## Bi5Fe2O12 (C2/m)
r²SCAN results
total magnetic moment per atom: 0.00 Bohr magnetons per atom

## CsGdS4 (P4/nbm, No. 125)
HSE06 results
total magnetic moment per atom: 0.00 Bohr magnetons per atom

## AgCu2F6 (C2/m, No. 12)
r2SCAN+U results
total magnetic moment per atom: 0.00 Bohr magnetons per atom

## 4H-ZnS
r²SCAN results
volume: 19.6 Å^3/atom
measured: volume 19.81 Å³/atom (4-layer polytype, diffraction)

## Mn5Ga (Cmmm)
r²SCAN results
total magnetic moment per atom: 0.00 Bohr magnetons per atom

## Zn3P2S8 (P-4n2)
HSE06 results
volume: 21.9 Å^3/atom
measured: volume 21.31 Å³/atom (diffraction)

## NaSrAsO4 (P61, No. 169)
diffusion Monte Carlo on cohesion (with LDA's fixed nodes) results
DMC atomization energy per atom: 4.67 eV atom⁻¹

## In3AsP2 (Cc)
r2SCAN+rVV10 results
G-modulus: 32 GPa
tensile modulus: 83 GPa

## Rb2TeBr6 (I4/m)
r²SCAN results
volume: 35.8 Å^3/atom

## Ga4Al2O9 (P-1, No. 2)
DD-RSH-CAM with spin-orbit coupling results
computed band gap: 6.51 eV

## Sr2GaIrO6 (C2/m, No. 12)
r²SCAN results
volume: 11.9 Å^3/atom

## CsK2Au7 (Cmmm, No. 65)
r²SCAN results
mass per unit volume: 9.58 g/cm3
E_hull (compound itself excluded from the hull): 18 meV atom⁻¹
cohesive energy per atom: 2.93 eV atom⁻¹
N(E_F): 0.16 per eV per atom

## S (P3221, No. 154)
r2SCAN+rVV10 results
ΔE_f: 0.02 eV atom⁻¹
measured: S (monoclinic, P21/c): formation enthalpy 0.297 kJ/mol (298 K, relative to orthorhombic sulfur)

## RaSrNBr (R-3m, No. 166)
HSE06 results
computed band gap: 2.15 eV

## Al2As2Te5 (P-3m1, No. 164)
vdW-DF-cx results
ΔE_f: -0.15 eV atom⁻¹

## CdBeS2 (I-42d, No. 122)
r2SCAN+rVV10 results
ΔE_f: -0.98 eV atom⁻¹